Computed values

We ran PET-OMAD-S+D3(BJ) (machine-learned potential) on Cu2O (space group Pn-3m) (+4.5% biaxial strain in the (001) plane) (remark: without LO-TO splitting) and found that its maximum zone-center phonon frequency (no LO-TO splitting) is 693 cm-1. In experiments on unstrained Cu2O (cuprite, Pn-3m), the highest zone-centre phonon is 605 cm⁻¹ (single crystal, infrared reflectance with Kramers-Kronig transformation).
We ran DFT-PBE on trigonal Pb6Se5Te (space group P3m1) (remark: without LO-TO splitting) and found that its maximum zone-center phonon frequency (no LO-TO splitting) is 142 cm-1.
We ran PET-OMat-S (machine-learned potential) on BaSrTa2O6 (space group P4/mmm) (remark: without LO-TO splitting) and found that its maximum zone-center phonon frequency (no LO-TO splitting) is 643 cm-1.
When orthorhombic SnHfO4 (space group Cmmm) (under uniaxial strain of +1.2% in the [100] direction) is calculated with DFT-PBEsol (remark: without LO-TO splitting), the maximum zone-center phonon frequency (no LO-TO splitting) is 752 cm-1.